{"compound": "Ti3CoPt2Si3", "space_group": "P3m1", "method": "DFT-PBEsol", "cell volume per atom [Å^3/atom]": 16.0}
{"compound": "double perovskite Ba2MnWO6", "method": "DFT (r2SCAN)", "remark": "not the ground state", "cell volume per atom [Å^3/atom]": 13.9}
{"compound": "Sc8Cd3Ag", "space_group": "C2/m", "method": "DFT-PBEsol", "cell volume per atom [Å^3/atom]": 21.8}
{"compound": "Sr4MgO5", "space_group": "I4/mmm", "method": "hybrid DFT (HSE06)", "cell volume per atom [Å^3/atom]": 16.0}
{"compound": "B1 TaC", "method": "MACE-MPA-0 (machine-learned potential)", "cell volume per atom [Å^3/atom]": 11.2, "observed": "volume = 11.04 Å³/atom (diffraction)"}
{"compound": "HfZrTi6Ge4", "space_group": "Amm2", "method": "PET-OMat-S (machine-learned potential)", "cell volume per atom [Å^3/atom]": 17.2}
{"compound": "HfSnTe4", "space_group": "P-3m1", "method": "rev-vdW-DF2", "cell volume per atom [Å^3/atom]": 31.3}
{"compound": "VReFe4", "space_group": "F-43m", "method": "MACE-MPA-0 (machine-learned potential)", "cell volume per atom [Å^3/atom]": 12.0}
{"compound": "Sn3SeTe2", "space_group": "P-3m1", "system": "uniaxial [0001] strain of +0.5%", "method": "DFT-PBEsol", "cell volume per atom [Å^3/atom]": 29.5}
{"compound": "InAl2B2As5", "space_group": "P1", "system": "ordered Cm structure with 37% unlike-atom pairs", "method": "hybrid DFT (HSE06)", "cell volume per atom [Å^3/atom]": 19.7}
{"compound": "BaFeTeO6", "space_group": "P312", "method": "DFT (r2SCAN)", "cell volume per atom [Å^3/atom]": 14.5}
{"compound": "ZrSnPt2Se8", "space_group": "P1", "system": "ε_biax = -1% in the (001) plane", "method": "rev-vdW-DF2", "cell volume per atom [Å^3/atom]": 23.4}